Calculated properties

formula	space group	case	theory	average volume per atom [Å³/atom]	measured
TaV2Ru3Co3Pt3	P-1	-	HSEsol	13	-
vanadium aluminum carbide MAX phase	-	uniaxial strain ε = -3% along [11-20]	PET-MAD-S 1.6 (machine-learned potential)	12	-
Ba2ZnO2Br2	C2/m	-	HSE06	25	-
Hf3S4Se2	Cm	-	HSE06+D3(BJ)	22	-
Ca2Ag3Au	R-3m	-	r²SCAN+rVV10	21	-
NaNO2	Imm2	at 2.5 GPa	PET-OMat-S (machine-learned potential)	13	NaNO2 (Imm2) at ambient pressure: volume = 13.83 Å³/atom (diffraction)
Zr6NiIn2	P-62m	-	PBEsol	21	-
thorianite (thorium dioxide)	-	at a pressure of 9 GPa	SCAN	14	ThO2 (Fm-3m) at ambient pressure: volume = 14.63 Å³/atom (diffraction)
WMo3	C2/m	-	HSE06	16	-
CrC	Fm-3m	-1.6% biaxial strain in the (110) plane	HSE06	9	-
mercury tungstate (HgWO4)	I4_1/a	-	N12	13	HgWO4 (C2/c): volume = 13.47 Å³/atom (295 K, diffraction)
In4GaPSb4	R3m	-	HSE06	32	-
Mg3Cd2ZnTe6	P-4m2	-	PET-OMat-S (machine-learned potential)	34	-
YSc2InN4	P-42m	-	PET-MAD-S 1.6 (machine-learned potential)	16	-
Ag3As11	Cm	(001)-plane biaxial strain: +2%	HSE06	26	-
InBi2O4Br	P4/mmm	-	LDA	16	-